DFT results

Task: estimate the HSE06@PBE result for Bi2Sb2Se3Te3 (space group Cm, No. 8).
Answer: theoretical minimum direct band gap 0.496 eV

Q: What does GGA-PBE give for R-diniobium pentoxide?
A: The theoretical minimum direct band gap is 2.898 eV.
In the lab, Nb2O5 (orthorhombic T-phase, Pbam) shows a band gap of 3.42 eV (powder, UV-vis spectroscopy).

Task: estimate the PBE+D3(BJ) result for ordered Al0.5Ga1.5O3 (space group Cm, No. 8) (+2% equibiaxial strain in (010)).
Answer: theoretical minimum direct band gap 2.581 eV
Experimentally, Al0.5Ga1.5O3 (alloy, monoclinic beta, C2/m) has a band gap of 5.15 eV (film, XPS energy loss onset).

Task: estimate the mBJ result for PbLi4Se2I2 (space group P4/mmm, No. 123) (+1.2% uniaxial deformation along [100]).
Answer: theoretical minimum direct band gap 1.398 eV

Q: What does GW (G0W0 from PBE) give for CdAs2O6 (cadmium metaarsenate) (space group P-31m, No. 162)?
A: The theoretical minimum direct band gap is 4.406 eV.

Task: estimate the GGA-PBEsol result for Fe2BiAlO6 (space group R3, No. 146) (P = 3 GPa).
Answer: theoretical minimum direct band gap 0.539 eV

Q: What does DFT-LDA give for NbTaLi2O6 (space group R-3, No. 148) (-3.6% uniaxial deformation along [0001])?
A: The theoretical minimum direct band gap is 2.798 eV.

Q: What does DFT-LDA give for NbTaAg2O6 (space group R3, No. 146) (under biaxial strain of +2.4% in the (11-20) plane, other dimensions fixed)?
A: The theoretical minimum direct band gap is 2.086 eV.

Q: What does WC give for a free-standing 2D crystal of MoSSe?
A: The theoretical minimum direct band gap is 1.663 eV.

Task: estimate the GLLB-SC result for Al2GaPAs2 (space group P3m1, No. 156).
Answer: theoretical minimum direct band gap 2.380 eV

Q: What does GGA-PBE give for SnHfSr2O6 (space group C2/m, No. 12) (under biaxial strain of +2% in the (001) plane, other dimensions fixed)?
A: The theoretical minimum direct band gap is 3.508 eV.

Q: What does GGA-PBEsol give for Sn2CaBaO6 (space group P4/mmm, No. 123) (remark: doubtful)?
A: The theoretical minimum direct band gap is 1.916 eV.